purple plague (AuAl2) (Fm-3m, no. 225) (+2% uniaxial strain along [110]) was studied in LDA, where its cell volume per atom equals 17.7 Å³/atom. Measurements on unstrained AuAl2 (Fm-3m) find a volume of 18.00 Å³/atom (diffraction).